Calculated properties

CrCu$_2$GeSe$_4$ (I$\bar{4}$2m), +3% biaxial strain in the (001) plane, other dimensions held / PBEsol / mean distance to the nearest neighbour: 2.450 Å / shortest distance from Se to its first shell of neighbours: 2.434 Å / longest distance from Se to its first shell of neighbours: 2.522 Å
CuAg$_2$Ta (P4/mmm) / LAK (remark: doubtful: it includes the strain energy of another functional's geometry) / energy of formation: 0.4 eV per atom
AlLa$_2$ (Pnma), on the lattice of La2Pt / r2SCAN / density of states within about 0.4 eV of the Fermi level: 0.979 states/eV per atom
Hf11Ru (Immm), -3.6% biaxial strain in the (010) plane / PBEsol / volume: 20 Å³ per atom
C$_{10}$H$_6$B$_2$F$_4$N$_4$ (C2/m) / HISS / mean electron mass: 3.10 electron masses
Na$_4$SO$_5$ (I4) / DSH / calculated band gap: 6.4 eV
NiSeTe (P2$_1$3) / SOGGA / energy of formation: -0.3 eV per atom
full-Heusler AlFeCo$_2$, +0.8% biaxial strain in the (110) plane / HSE06 / calculated band gap: 0.0 eV
GeSn$_6$C (Amm2) / LDA / density of states within about 0.2 eV of the Fermi level: 0.300 states/eV per atom
RuRhNiCo (Cmm2) / PBEsol / net moment: 0.6 μB per atom
Sn$_3$Ag$_2$Ba (P6/mmm) / optB86b-vdW / calculated band gap: 0.0 eV
wurtzite-stannite Cu$_2$MgSiS$_4$, +0.5% biaxial strain in the (001) plane / LDA / calculated smallest direct gap: 1.477 eV [measured: unstrained Cu2MgSiS4 (Pmn21): optical gap = 3.2 eV (at an unstated temperature, by diffuse reflectance)]